[DFT (r2SCAN)] AlAgTe2 (space group P4_12_12, no. 92): net magnetic moment = 0.00 μB per atom
[rev-vdW-DF2] Zn2NCl (space group Pna2_1, no. 33): formation energy = -0.59 eV per atom
[DFT (r2SCAN)] RhSb (space group P6_3/mmc, no. 194): volume = 19.2 Å³ per atom [lab value: RhSb (Pnma): volume 18.26 Å³/atom (diffraction)]
[rev-vdW-DF2] Ca2N (space group R-3m, no. 166): net magnetic moment = 0.00 μB per atom
[DFT (r2SCAN)] BiSc2 (space group P4/nmm, no. 129): volume = 24.6 Å³ per atom
[DFT (r2SCAN)] Ti5Sn3Si (space group P63/mcm): density = 6.45 g/cm³, cohesive energy = 4.74 eV/atom, states at Fermi level = 0.651 per eV per atom
[r2SCAN+rVV10] RbAu (space group Pnma): density = 6.78 g/cm³, energy above competing phases = -7 meV/atom, cohesive energy = 2.59 eV/atom [lab value: RbAu (CsCl type, Pm-3m): density 6.78 g/cm³]
[DFT (r2SCAN)] Ba3Mn2Hg2As2 (space group I4/mmm): volume = 29.0 Å³ per atom
[DFT (r2SCAN)] Gd5Ag2Au8In5 (space group I4/mmm): formation energy = -0.67 eV per atom
[hybrid DFT (HSE06)] PbAg2BaS3 (space group P2_1/m, no. 11): theoretical band gap = 2.04 eV
[r2SCAN+U] FeF4 (space group I4/mmm, no. 139): volume = 12.2 Å³ per atom
[r2SCAN+rVV10] HfLu2Se4S (space group C2/m, no. 12): volume = 25.7 Å³ per atom
[r2SCANh] MgCuLiS2 (space group P2_1/m, no. 11): net magnetic moment = 0.00 μB per atom
[DFT (r2SCAN)] TiBaLi2O4 (space group Ama2, no. 40): density = 4.11 g/cm³, energy above competing phases = 36 meV/atom, cohesive energy = 5.52 eV/atom
[DFT (r2SCAN)] Sn6Au2Rh4Hf5 (space group Cm, no. 8): volume = 22.2 Å³ per atom
[DFT (r2SCAN)] cubic PbRbCl3: theoretical band gap = 2.45 eV
[DFT (r2SCAN)] ThTe (space group Pm-3m, no. 221): volume = 28.8 Å³ per atom [lab value: volume 27.96 Å³/atom (diffraction)]
[hybrid DFT (HSE06)] LuRb3O3 (space group C2/m, no. 12): volume = 23.7 Å³ per atom
[DFT (r2SCAN)] AlMn4Mo2Ti (space group R-3m, no. 166): largest atomic moment = 1.24 μB, magnetisation = 0.00 T, size of the spin polarisation at Fermi level = 0.0 %, lead of parallel spins over the best other order = -21.9 meV per magnetic atom
[DFT (r2SCAN)] pyrite-type MgSe2: electronic permittivity by r2SCAN = 6.44
[PBE+U] K2MnPoO6 (space group Fm-3m): formation energy = -1.38 eV per atom
[r2SCAN+rVV10] KClF2 (space group I4/mcm): formation energy = -1.80 eV per atom
[DFT (r2SCAN)] BeGaAsTe (space group R3m): formation energy = -0.45 eV per atom
[DFT (r2SCAN)] MnHgCs2Cl6 (space group P4/mmm, no. 123): theoretical least direct gap = 0.57 eV